Computed values

MS2 run on Ta3Ge4Si2 (C2), (001) surface, 13.4 Å film finished: calculated energy gap = 0.0 eV
DFT (LDA) run on Bi3SbSe2Te4 (Pm, No. 6), 2D form, 1 layer finished: calculated energy gap = 0.7 eV
HSE06@PBE run on (100) wurtzite-derived MgGeN2 surface, 13.7 Å film finished: calculated energy gap = 2.7 eV [experiment: MgGeN2 (Pna21): band gap = 4.28 eV (film, optical transmittance)]
revPBE run on tantalum nitride TaN, thin (10-10)-oriented layer, about 8 Å thick, with Nb for the outermost Ta finished: calculated energy gap = 0.0 eV
DFT (PBE) run on InGaAl2N4 (P4mm) finished: calculated energy gap = 0.0 eV
PBE+D4 run on carobbiite (KF), (001)-oriented surface, 5.3 Å film finished: calculated energy gap = 5.2 eV [experiment: bulk KF (NaCl structure, Fm-3m): band gap = 11.0 eV (approximate value)]
HSE06@PBE run on monoclinic As2Te3, 2D form, 2 layers finished: calculated energy gap = 0.9 eV [experiment: bulk As2Te3 (C2/m): band gap = 1.0 eV (298 K)]
DFT (PBEsol) run on (110) intermetallic NiRhCuAl surface (Pmm2, No. 25), 6.4 Å film finished: calculated energy gap = 0.0 eV
DFT (r2SCAN) run on Ga4AlP2As3 (I-4m2), (100) surface, 7.9 Å film finished: calculated energy gap = 1.4 eV
DFT (r2SCAN) run on Bi3SbO4Br4, 2D form finished: calculated energy gap = 2.1 eV
DFT (LDA) run on MgZnO2 (R-3m), (11-20) surface, 4.6 Å film (remark: doubtful: the gap is so narrow that the bands may be crossed or inverted) finished: calculated energy gap = 0.1 eV [experiment: Mg0.5Zn0.5O (alloy): band gap = 4.5 eV (film, metastable solid solution)]
r2SCAN+D3(BJ) run on CdI2-type TiTe2 finished: calculated energy gap = 0.0 eV [experiment: band gap = 0 eV (metallic, no gap)]
HSE06@PBE run on gallium aluminum arsenide Ga2AlAs3 (Imm2, No. 44), (010)-oriented surface, 18.1 Å film finished: calculated energy gap = 1.5 eV
DFT (LDA) run on Ag3NbTe2S2 (Cmm2, No. 35) finished: calculated energy gap = 1.0 eV
GLLB-SC run on Tl3AsSe3 (R3m, No. 160) finished: calculated energy gap = 1.0 eV [experiment: band gap = 1.3 eV]
HSE06@PBE run on cadmium zirconium oxide CdZrO3 (R3c, No. 161) finished: calculated energy gap = 4.2 eV
DFT (LDA) run on (001) monoclinic ZrO2 surface (P2_1/c, No. 14), 7.8 Å film finished: calculated energy gap = 3.7 eV [experiment: bulk ZrO2 (P21/c): band gap = 5.3 eV]
r2SCAN+SOC run on ThHg2, (11-20) film, about 7 Å thick, with Cd for the outermost Hg finished: calculated energy gap = 0.0 eV
DFT (r2SCAN) run on NaHg2 (P6/mmm), (10-10) surface, 4.5 Å film finished: calculated energy gap = 0.0 eV [experiment: bulk NaHg2 (hexagonal, P6/mmm): band gap = 0 eV (a metal, no gap)]
hybrid DFT (HSE06) run on Cu6AsPS8 (Pm, No. 6) finished: calculated energy gap = 1.1 eV
HSE06@PBE run on (100) Ga2AlSbAs2 surface (Imm2, No. 44), 8.3 Å film finished: calculated energy gap = 1.3 eV
DFT (LDA) run on (010) ordered Sn0.5Si0.5O2 surface (Cmmm, No. 65), 12.9 Å film finished: calculated energy gap = 1.5 eV
DFT (PBEsol) run on (110) ordered HgS0.5Se0.5 surface (Pmc2_1, No. 26), 7.4 Å film finished: calculated energy gap = 0.6 eV
PW91 run on BaSrRuO4 (I4mm), (100) surface, 9.7 Å film finished: calculated energy gap = 0.0 eV
HSE06@PBE run on (001) rutile HfO2 surface, 8.0 Å film finished: calculated energy gap = 4.8 eV [experiment: bulk HfO2 (monoclinic, P21/c): band gap = 5.7 eV]
PBE0@PBE run on akimotoite (MgSiO3) (R-3), (0001) surface, 9.2 Å film finished: calculated energy gap = 6.2 eV [experiment: bulk MgSiO3 (enstatite, Pbca): band gap = 8.8 eV (300 K, normal-incidence specular reflectance)]
DFT (PBE) run on strontium gallium hydride SrGa2H2 (P-3m1, No. 164), (11-20)-oriented surface, 8.9 Å film finished: calculated energy gap = 0.0 eV
DFT (PBE) run on ordered Ge0.5Si0.5O2 (Pmmm, No. 47) finished: calculated energy gap = 2.6 eV
hybrid DFT (HSE06) run on (100) Ruddlesden–Popper Cs2CdCl4 surface, 10.8 Å film finished: calculated energy gap = 4.4 eV [experiment: Cs2CdCl4 (Ruddlesden-Popper n=1, I4/mmm): optical gap = 4.91 eV (nanostructure, 11 nm, diffuse reflectance UV-vis)]
HSE06@PBE run on rock-salt BaS (Fm-3m), (001) surface, 12.9 Å film finished: calculated energy gap = 3.1 eV [experiment: bulk BaS (rock salt, Fm-3m): band gap = 3.8 eV (indirect)]
DFT (PBEsol) run on anatase IrO2 (I41/amd), (001) surface, 9.6 Å film finished: calculated energy gap = 0.0 eV [experiment: bulk IrO2 (rutile, P42/mnm): band gap = 0 eV (metallic, no gap)]
hybrid DFT (HSE06) run on Bi3SbSeTe5 (Cm, No. 8), 2D form, 3 layers finished: calculated energy gap = 0.6 eV